Computed values

At the HSE06+D3(BJ) level, C₂CuN₂S₂ (P2₁/c) shows a maximum atom-resolved spin moment of 0.611 μ_B. When C2CuN2S2 (P-1) is measured, the ordered moment is 0.3 μB (for Cu, at 1.4 K, by neutron diffraction, on a powder). According to DFT (LDA), CdNiC2O6 (R-3) has a maximum atom-resolved spin moment of 1.558 μ_B. According to PBEsol+SOC, vanadium lead chloride (VPb₂Cl₆) (C2/m) has a maximum atom-resolved spin moment of 2.570 μ_B and a largest orbital moment magnitude on any atom of 0.066 μ_B. At the DFT-r2SCAN level, titanium oxide (TiO₃) (P6₃22) (in the unit cell of IrO₃) (remark: doubtful) shows a maximum atom-resolved spin moment of 0.691 μ_B. At the HSE12s level, manganese mercury telluride (Mn₃HgTe₄) (P1) ([010] axis strained uniaxially by -3%) shows a maximum atom-resolved spin moment of 4.710 μ_B, a strain energy of 4.513 meV/atom and a longitudinal stress in uniaxial tension (+) or compression (−) of -1.402 GPa. At the DFT-HSE06 level, cobalt platinum oxide (CoPt₃O₆) (Cmmm) (remark: not the ground state) shows a maximum atom-resolved spin moment of 2.743 μ_B. At the DFT-r2SCAN level, strontium chromium tantalum oxide (Sr₂CrTaO₆) (I4/m) (remark: not the ground state) shows a maximum atom-resolved spin moment of 2.504 μ_B. According to mBJ, intermetallic Mn₂CoAl (F-43m) ([001] axis strained uniaxially by +0.5%) has a maximum atom-resolved spin moment of 3.319 μ_B. According to BLYP, iron gold fluoride (FeAuF₆) (R-3) has a maximum atom-resolved spin moment of 3.763 μ_B. At the HISS level, vanadium telluride (VTe₂) (P-3m1) (+3.6% shear, axes [1-100] and [0001]) shows a maximum atom-resolved spin moment of 2.043 μ_B. According to DFT-r2SCAN, rubidium chromium fluoride (RbCrF₆) (R-3) (ε_biax = -1.2% in the (0001) plane) has a maximum atom-resolved spin moment of 0.907 μ_B, a strain energy of 0.662 meV/atom and a half-trace of the in-plane stress tensor (compression negative) of -0.610 GPa. At the DFT-r2SCAN level, VInF3 (Pm-3m) shows a maximum atom-resolved spin moment of 2.413 μ_B.